Computed values

compound & symmetry & system & method & remark & result & lab value \\
\hline
Cs$_{3}$Nb$_{2}$AsSe$_{11}$ & Cc & on the r2SCAN+rVV10 structure & LC-ωPBE & - & theoretical band gap 6.5 eV & - \\
GdRh$_{2}$Si$_{2}$ & I4/mmm & - & LAK & - & v$_{L}$ 5.88 km/s; transverse sound velocity v$_{t}$ 3.44 km/s; θ$_{D}$ 442 K & - \\
C15 HfV2 & Fd-3m & - & revPBE+D3 & - & magnetic moment 0.0 μB/atom & - \\
Heusler Co$_{2}$TiGa & - & - & AM05 & - & magnetic moment 0.2 μB/atom & saturation moment per atom = 0.1875 μB \\
Ir3Ge7-type Mo$_{3}$Sb$_{7}$ & - & - & PBEsol & - & Mo spin magnetic moment m$_{s}$ 0.00 Bohr magnetons & - \\
half-Heusler HfPdSn & F-43m & - & B3LYP & - & unit-cell edge length a 6.395 Å & a = 6.299 Å (diffraction) \\
C14 ScOs$_{2}$ & - & - & BEEF-vdW & - & average volume per atom 17 Å³/atom & - \\
AsSeI & P2$_{1}$/c & - & optB88-vdW & - & average volume per atom 31 Å³/atom & volume = 30.09 Å³/atom (diffraction) \\
orthorhombic SmCrO$_{3}$ & - & - & revPBE+D3 & - & v$_{L}$ 6.46 km/s; transverse sound velocity v$_{t}$ 3.51 km/s; θ$_{D}$ 518 K & - \\
β-K2SO4-type Tl$_{2}$SeO$_{4}$ & - & - & MS2 & it relaxed far from the starting structure & ΔE$_{f}$ -0.8 eV/atom & formation enthalpy = -151 kcal/mol (298 K) \\
terbium iron garnet (Tb$_{3}$Fe$_{5}$O$_{12}$) & - & - & r²SCAN & - & modulus of elasticity in shear (isotropic) 76.4 GPa; Poisson's ratio (polycrystalline average) 0.301; C$_{11}$ 271 GPa; C$_{12}$ 115 GPa; C$_{13}$ 115 GPa; C$_{33}$ 271 GPa & - \\
bromargyrite (AgBr) & - & - & AM05 & - & frequency of the q = 0 transverse optical mode 77.4 1/cm & zone-centre TO phonon = 80 cm⁻¹ (infrared reflectivity oscillator fit) \\
chalcostibite CuSbS$_{2}$ & - & - & r2SCAN+D4 & without LO-TO splitting & highest optical phonon frequency at Γ 347 1/cm & CuSbS2 (orthorhombic chalcostibite, Pnma): highest zone-centre phonon = 332 cm⁻¹ (film, Raman spectroscopy) \\
Rb2In2(Te4O10)(TeO3)2 & P-1 & on the r2SCAN structure & G0W0 from PBE & - & theoretical lowest direct bandgap 4.96 eV & - \\
Li2MoO4 & R-3 & - & LAK & - & average volume per atom 13 Å³/atom & volume = 13.49 Å³/atom (150 K, diffraction) \\
h-YMnO$_{3}$ & P6$_{3}$cm & - & r2SCAN0 & - & theoretical lowest direct bandgap 3.75 eV & optical gap = 1.28 eV (hexagonal, single crystal, 298 K, absorption edge) \\
orthorhombic LaFeO$_{3}$ & - & - & r2SCAN+rVV10 & - & average volume per atom 12 Å³/atom & volume = 12.10 Å³/atom (50 K, diffraction) \\
Ca(OH)2 & P-3m1 & - & LAK & - & bulk modulus B 44 GPa & bulk modulus = 37.8 GPa (powder, static compression) \\
PdSe & P4$_{2}$/mbc & - & vdW-DF3-opt2 & - & average volume per atom 20 Å³/atom & volume = 19.50 Å³/atom (153 K, diffraction) \\
α-ZrSi & Pnma & - & B3LYP & - & ΔE$_{f}$ -0.8 eV/atom & formation enthalpy = -37 kcal/mol (FeB type, 298 K) \\
B2 ScIr & Pm-3m & - & r²SCAN & - & ΔE$_{f}$ -1.1 eV/atom & formation enthalpy = -180 kJ/mol (give or take 0.031, by direct synthesis calorimetry) \\
γ'-MoC & P63/mmc & - & BEEF-vdW & - & ΔE$_{f}$ 0.1 eV/atom & MoC (phase not stated): formation enthalpy = -28.5 kJ/mol, or -0.148 eV/atom (298.15 K) \\
Fe2Ge3 & P-4c2 & - & HSEsol & - & theoretical band gap 0.1 eV & - \\
corundum-type Mg$_{4}$Ta$_{2}$O$_{9}$ & P$\bar{3}$c1 & - & revTPSS & - & average volume per atom 11 Å³/atom & volume = 10.82 Å³/atom (diffraction) \\